DFT results

Formula	Space group	Case	observed	Theory	Remark	Result
rock salt Al0.67Sc0.33N with Ca on 2.08% of the cation sites and Hf on 2.08% of the cation sites	-	stress-free, one quasi-random Al30Sc16HfCaN48 cell	-	r2SCAN+rVV10	the same calculation in HSE06 missed its lab check	theoretical VBM–CBM gap (counting any defect levels) 1.5 eV
monoclinic ZrHfO4	#7	Ti-on-Hf substitution (TiHf), polar orthorhombic phase, Hf and Zr in alternate (001) planes, charge +1, spin 1/2, about C1 symmetry, nucleus: O with 2 Hf at 2.02 to 2.20 Å and 1 Zr at 2.15 Å, 5.08 Å from the atom with the most spin	-	DFT-HSE06	a lower, rearranged state exists	isotropic ¹⁷O HFCC -2.51 MHz; ¹⁷O dipolar hyperfine coupling T (A∥ = a_iso + 2T) -2.71 MHz; eQV_zz/h at the ¹⁷O nucleus 1.74 MHz; η_Q 0.41; ∫(ρ↑ − ρ↓) dV over the atom's Voronoi cell 0.015 electrons; local p-channel spin population (PAW-sphere projection) 0.013 electrons
a single Rh adatom on Rh(111) with Bi in a quarter of its top layer	-	-	-	transition-state theory on PBEsol	not checked against measurements; the added element's arrangement is assumed; the prefactor is assumed, and may be tenfold off	rate per path of the adatom exchange mechanism with a surface-layer atom at 25 °C 0.31 s⁻¹; rate per path of the adatom exchange mechanism with a surface-layer atom at 100 °C 99 s⁻¹; rate per path of the adatom exchange mechanism with a surface-layer atom at 250 °C 71000 s⁻¹; rate per path of the adatom exchange mechanism with a surface-layer atom at 400 °C 2.7e+06 s⁻¹
a 5-layer stack of MoS2 in AbA CaC AcA BaB AbA stacking	-	sites lettered from the bottom, anions in capitals	-	r2SCAN+rVV10	not checked against measurements	site-averaged electrostatic potential difference φ_2 − φ_1 (layers indexed bottom to top) 61.8 mV; electron transfer into layer 2 from the underlying layer 1 -1.79 ×10¹² cm⁻²; site-averaged electrostatic potential difference φ_3 − φ_2 (layers indexed bottom to top) 1.2 mV; electron transfer into layer 3 from the underlying layer 2 0.05 ×10¹² cm⁻²; site-averaged electrostatic potential difference φ_4 − φ_3 (layers indexed bottom to top) 55.6 mV; electron transfer into layer 4 from the underlying layer 3 -1.77 ×10¹² cm⁻²
aqueous half-reaction [NiCl3(H2O)3] + e⁻ ⇌ [NiCl3(H2O)3]⁻	-	-	-	ωB97M-V/SMD//B3LYP-D4 with no outer waters and a literature proton hydration energy	this method missed its lab check; the method's mean absolute error on like measurements is 0.49 V; spin-contaminated	standard reduction potential on the SHE scale 2.29 V
fluorinated rutile SnO2(110), with 9.3 F per nm²	-	reaction Sn* + 4 F* + 4 Hhfac(g) → Sn vacancy + Sn(hfac)4(g) + 4 HF(g) at a top Sn atom (originally bonded to 5 O and 1 F), 1.29 nm² cell	-	ωB97M-V//r2SCAN+rVV10	r2SCAN+rVV10 missed its lab check on which materials etch; sensitive to the slab's thickness; the last uptake includes an O atom's return to its site	energy of the overall reaction per atom removed 5.52 eV
atomic O adsorbed on dried amorphous SiO2, with strained, exposed Si and 1.4 free OH per nm²	-	coverage 0.69 per nm²	-	r2SCAN+rVV10	one small patch, and a learned potential made the glass; the surface is metastable, as it has a lower form; a bond of the surface opens	surface deformation energy 2.68 eV; E_int between the deformed adsorbate and surface -5.17 eV; non-local dispersion part of the adsorption energy -0.06 eV; ΔZPVE upon adsorption 0.10 eV; maximum adsorbate vibrational wavenumber (harmonic approximation) 941 cm^-1
HBr adsorbed on the Mo(110) surface	-	-	-	r2SCAN+rVV10//rev-vdW-DF2	the same calculation in rev-vdW-DF2 missed its lab check on binding energies	harmonic ΔG_ads at 200 °C, 10 Pa 0.47 eV; harmonic ΔG_ads at 300 °C, 10 Pa 0.68 eV; harmonic ΔG_ads at 400 °C, 10 Pa 0.90 eV
N–Au pair (neutral atoms, isolated)	-	lowest electronic state found, head-on collision, by centre-of-mass energy	-	scalar-relativistic Hartree-Fock	not checked against measurements	distance of closest approach at 1000 eV 0.4753 angstrom; distance of closest approach at 3000 eV 0.3187 angstrom
the reaction Ru(tmm)(CO)3* → Ru(tmm)(CO)2* + CO* on Ru(0001) precovered with 3.1 tmm per nm²	-	1.59 nm² cell, tmm: trimethylenemethane	-	harmonic transition-state theory on optB88-vdW//rev-vdW-DF2	the same calculation in rev-vdW-DF2 missed its lab check on clean surfaces' barriers; getting through the layer probably has a higher barrier; may be too fast, as any rise to the separated fragments isn't counted	log10 of the rate constant of the forward reaction in s⁻¹ at 200 °C -3.4; log10 of the rate constant of the forward reaction in s⁻¹ at 300 °C -1.1; log10 of the rate constant of the forward reaction in s⁻¹ at 400 °C 0.5; log10(s_r) at 300 °C, with s_r the reactive sticking coefficient without blocking by the layer -12.7
scandium-doped zinc blende GaN, 8.33 at.% on the cation sublattice	-	stress-free, one quasi-random Ga44Sc4N48 cell	-	r2SCAN+rVV10	-	average Bader charge of Ga 1.65 e; average Bader charge of Sc 1.89 e; average Bader charge of N -1.67 e
m-HfO2	-	F–H complex (F_O–H_i), charge -2, at a 4-fold site of O, C1 symmetry	-	PBEsol at r2SCAN's lattice	-	defect bond length d_H-Hf (shortest) 1.926 angstrom; defect bond length d_F-Hf (shortest) 2.095 angstrom
CoSi2(111) without adsorbates, its outer trilayer consisting of one Co plane between two Si planes	-	surface Co atom (bonded to 7 Si, and to Si of the adsorbate; 0.5 Å below the adsorbate-free surface's top heavy atom) beside reacted SiH2Cl2 (split into ClH2Si (on Co and Si) and Cl (on Co and Si)), coverage 0.91 per nm²	-	RPBE ΔSCF on r2SCAN+rVV10 geometries	its lab check passed, but had no case like this; its calibration, in a metal, may not carry over; other products may be lower	BE(Co 2p3/2) relative to the Fermi edge with single-line experimental calibration 778.91 eV
Ge–O bond-breaking reaction in aqueous HF2⁻ etching of SiGe oxide, modeled by the Ge(OH)2F-OSiH3 cluster	-	3 further explicit waters, etchant at 1 mol/L, associative path	-	LC-ωPBE-D3(BJ)/SMD//B3LYP-D4	this method missed its lab check; in ωB97M-V/SMD it lies below a neighboring minimum, so is no barrier from that side	TS3 free energy referenced to the free reactants (H transfer, 25 °C) 3.3 kJ mol⁻¹
surface-bound CH on the mixed Al/Rh-terminated (110) plane of RhAl	-	1.01 nm² cell	-	RPBE//rev-vdW-DF2	not checked against measurements	adsorbate formation energy averaged over the layer, 1.0 nm⁻², with chemical potentials set by CH4(g) and H2(g) 2.19 eV; adsorbate formation energy averaged over the layer, 4.0 nm⁻², with chemical potentials set by CH4(g) and H2(g) 2.24 eV; adsorbate formation energy averaged over the layer, 5.9 nm⁻², with chemical potentials set by CH4(g) and H2(g) 2.42 eV; adsorbate formation energy averaged over the layer, 7.9 nm⁻², with chemical potentials set by CH4(g) and H2(g) 2.49 eV; adsorbate formation energy averaged over the layer, 9.9 nm⁻², with chemical potentials set by CH4(g) and H2(g) 2.56 eV
1,3-dimethylimidazol-2-ylidene adsorbed on bare Cu(111)	-	coverage 1.14 per nm², intact	-	vdW-DF2	-	shortest bond from adsorbate C to surface Cu 2.04 angstrom
rhombohedral GaInZnO4	#160	Ta-on-Ga substitution (TaGa)	-	DD-RSH-CAM	-	d_min(Ta–O), q = +2 1.88 angstrom; displacement of Ta from the lattice site in charge state +2 0.01 angstrom
amorphous Si3N4 surface with 4.3 NH2 nm⁻² and 4.3 NH nm⁻²	-	reaction [C5H7O2]* + WCl5 → Cl* + [C5H7O2]WCl4 at a full inhibitor layer of acetylacetone (enol) (bound by Hacac + NH2* → C5H7O2* + NH3; 3.4 per nm²), 1.16 nm² cell, gas at 10 Pa	-	transition-state theory on r2SCAN+rVV10	not checked against measurements; a higher saddle may lie on the way; from a constrained structure, not a true saddle; its edge-sharing tetrahedra may be unusually reactive; one patch of a glass that a learned potential made; the slab has a lower form; with estimated vibrations	Arrhenius activation energy for reaction from the adsorbed state (400 °C) 4.27 eV; log10 A (s⁻¹), reaction from the adsorbed state, 400 °C 13.2; common logarithm of the forward reaction rate coefficient (per second, from the adsorbed state) at 400 °C -18.7; log10 of the rate constant of the reverse reaction in s⁻¹ at 400 °C -5.4; log10 of the reactive sticking probability at 400 °C -25.0
O-deficient La-doped monoclinic Hf0.5Zr0.5O2 (P21/c), 6.25% of cations replaced by La, 1.56% of O sites vacant to balance the dopant and 1.56% more vacant and uncompensated	-	stress-free, one quasi-random Hf15Zr15La2O62 cell	-	DFT (LDA)	not checked against measurements	shortest cell edge in the pseudocubic setting 5.075 angstrom; median of the three pseudocubic lattice parameters 5.192 angstrom; length of the longest pseudocubic cell edge 5.232 angstrom
CH3NH adsorbed on Si/Ti-terminated Ti5Si3(0001)	-	-	-	optB88-vdW//rev-vdW-DF2	the same calculation in rev-vdW-DF2 missed its lab check; the program warned about an electronic state	ΔE_form with CH4, NH3 and H2 gases as the energy reference -0.81 eV
the gas-phase dissociation Ir(CO)(NO)⁻ → Ir(CO)⁻ + NO	-	-	-	ωB97M-V//ωB97X-D3(BJ)	not checked against measurements; the double hybrid and the other functionals disagree; spin-contaminated	dissociation energy D_0 2.68 eV
HCl on a (2×1)-O overlayer at threefold hollows on W(110), θ_O = 1/2 ML	-	coverage 0.88 per nm², intact	-	RPA@PBEsol//r2SCAN+rVV10	not checked against measurements; at best metastable, as a reacted form is lower in r2SCAN+rVV10	adsorption energy E_ads (negative = exothermic) -0.20 eV
adsorbed Cl atom on HfN(100) with mixed Hf–N termination	-	-	-	detailed balance with unit sticking on optB88-vdW//rev-vdW-DF2	the same calculation in rev-vdW-DF2 missed its lab check on binding energies; the program warned about an electronic state	log₁₀ of the desorption rate coefficient in s⁻¹ at 200 °C -37.0; log₁₀ of the desorption rate coefficient in s⁻¹ at 300 °C -28.2; log₁₀ of the desorption rate coefficient in s⁻¹ at 400 °C -21.9
Cl-terminated Si(100)-(2×1) (one Cl per dimer atom)	-	Zr atom (in C8H24N4Zr; bonded to 4 N, and to Cl of the surface) of reacted Zr(NMe2)4 (split into C6H18ClN3Zr (with Cl from the slab, with no bond to the surface) and C2H6N (on Si)), coverage 0.85 per nm²	-	PBEsol ΔSCF on r2SCAN+rVV10 geometries	not checked against measurements; other products may be lower; less sure for a transition metal in a compound	core-level Zr 3d5/2 binding-energy shift (relative to Zr bonded to 4 N in gaseous Zr(NMe2)4) 0.49 eV
CoO⁻ formation by electron attachment to gas-phase CoOF with loss of a neutral fluorine atom	-	-	-	PBE0-D3(BJ)//ωB97X-D3(BJ)	not checked against measurements; a ground state's spin is unsure	E_th (thermochemical, 0 K) 3.45 eV
gas-phase Nb(CH3)3Cl2 + SiH3 abstraction product complex before separation into Nb(CH3)3Cl and SiH3Cl	-	doublet	-	PBE0-D3(BJ)//ωB97X-D3(BJ)	not checked against measurements	H_rel (298 K, separated reactants as zero) -56.6 kJ mol⁻¹
antiparallel bilayer of InSe in AbbA CbbC stacking	-	sites lettered from the bottom, anions in capitals	-	HSE06-D3(BJ) on r2SCAN+rVV10 geometries	not checked against measurements; sensitive to the layer spacing, which this method didn't relax	energy relative to AbbA BaaB stacking -9.54 meV per unit cell
hydrogen interstitial near the heterointerface of an amorphous Al2O3 film on amorphous SiO2	-	1.5 Å into the amorphous SiO2 from interface 2, bonded to 1 O at charge +1, bonded to 1 Al at charge -1	-	DFT-r2SCAN	one site in one model; the same calculation in HSE06 missed its lab check	thermodynamic transition level ε(+1/-1) relative to the valence band maximum of amorphous Al2O3 3.05 eV
β-Ga2O3	#12	C–H complex (C_O–H_i), in its lowest form at each charge	-	DD-r2SCAN	not checked against measurements	relaxation volume in charge state -1 with the Fermi level at the valence band maximum 8.2 Å³; Ω_rel for q = -1 with E_F at the conduction-band minimum 1.1 Å³; dE_f/dε_∥ ((001) biaxial strain, tension positive, charge state -1, E_F = E_VBM) -132 meV/%; linear coefficient of E_f(ε) for uniaxial stress in the [100] direction, ε > 0 in tension, charge state -1, ε_F at the VBM -41 meV/%
2L α-In2Se3 (AcBbA/BcCaB, tetrahedral sides inward)	-	under a vertical pressure of 1 GPa, sites lettered from the bottom, anions in capitals	-	rev-vdW-DF2 with spin-orbit coupling	not checked against measurements; a layer's own planes slip at some shifts, so it may keep its form only by symmetry	valence band maximum at the Γ point with respect to the top-surface vacuum level -6.452 eV; layer 1 character of the valence-band maximum (bottom layer = 1) 1 %; layer 2 character of the valence-band maximum (bottom layer = 1) 99 %; conduction band minimum at Γ relative to the top vacuum level -6.020 eV; layer-resolved CBM weight (layer 1, numbered bottom to top) 47 %; layer-resolved CBM weight (layer 2, numbered bottom to top) 53 %
hexagonal Sc5Si3	#193	-	formation enthalpy -719.1 kJ/mol (solute-solvent drop calorimetry at 1473 K)	r2SCAN+rVV10//rev-vdW-DF2	counts from a magnetic state of an element, which rev-vdW-DF2 finds nonmagnetic	heat of formation -0.8 eV per atom
gas-phase dissociative ionization e⁻ + SeMe(SH) → SeMe + SH⁺ + 2 e⁻	-	-	-	PBE0-D3(BJ)//ωB97X-D3(BJ)	not checked against measurements	E_th (thermochemical, 0 K) 12.79 eV